First-principles data

compound  space group  case  theory  volume [Å³/atom]  measured
Pt7NiGe2Si6  Pm  uniaxial [100] strain of -0.8%  SevenNet-0 (machine-learned potential)  15.4  -
CuO  P4_2/mmc  +4.5% (100) biaxial strain  SevenNet-0 (machine-learned potential)  11.6  unstrained CuO (C2/c): volume 10.13 Å³/atom (diffraction)
RuNi2Ge6  P-3m1  -  LAK  16.5  -
Ag2SeBr6  Fm-3m  -  r2SCAN  28.5  -
SrPbSn2O6  P4/mmm  -  PBE  14.3  -
Gd2NiGa12  P4/nbm  -  PBE+U  18.8  -
Li3Ni3AgO8  R-3m  +1% (0001) biaxial strain  PBEsol  9.4  -
ThAl  Cmcm  +3.6% uniaxial strain along [100]  PBEsol  26.2  -
In3GaP3As  Ima2  -  MACE-MPA-0+D3(BJ) (machine-learned potential)  25.1  -
VTaC2  R-3m  -  r2SCAN  10.1  -
BaPbHf2O6  Amm2  -  LDA  13.9  -
TaCoSi2  Pmmm  -  PBEsol  12.9  -